First-principles data

Experiment gives Pb0.8Sn0.2Te (alloy, Fm-3m) a band gap of 0.21 eV (300 K, p-type, electrolyte contact, near-surface region, capacitance-voltage extrapolation). At the LDA (VWN) level, Pb4SnTe5 (R-3m) shows a calculated smallest direct gap of 0.560 eV.

At the HSE06 level, Hg1 Na2 Si1 Te4 (I4̄2m, #121) shows a calculated smallest direct gap of 1.417 eV.

According to HSE06, Cl1 Se1 Tl3 (C2/m, #12) (lattice fixed to that of Tl₃SCl) has a calculated smallest direct gap of 1.326 eV.

According to HSE06, Na2CaHfTe4 (P2/m) has a calculated smallest direct gap of 0.897 eV.

At the HSE06 level, In4BP5 (I-4m2) shows a calculated smallest direct gap of 0.943 eV.

In the lab, YNbO4 (C2/c) shows a band gap of 4.4 eV (transmittance). At the DD-RSH-CAM+SOC level, tetragonal YNbO₄ shows a calculated smallest direct gap of 6.965 eV.

According to DD-r²SCANH, ordered PbS₀.₂₅Se₀.₅Te₀.₂₅ (R3m, #160) (6 GPa) has a calculated smallest direct gap of 0.586 eV.

According to HSE06, ordered Mg₀.₇₅Hg₀.₂₅S (P4̄3m, #215) (+2% biaxial strain parallel to (110)) has a calculated smallest direct gap of 2.784 eV.

At the evGW0@PBEsol level, ordered Si₀.₅Ge₀.₅ (Pmm2, #25) shows a calculated smallest direct gap of 1.032 eV.

At the PBEsol level, H4 Pt1 Sr2 (I4/mmm, #139) (+2% biaxial strain parallel to (001)) shows a calculated smallest direct gap of 1.347 eV.

At the evGW@r²SCAN level, Li3AsSe3S (Cm) shows a calculated smallest direct gap of 3.720 eV.

According to GLLB-SC, I6 Mg1 Pb2 (C2/m, #12) (uniaxial strain ε = +3% along [010]) has a calculated smallest direct gap of 4.203 eV.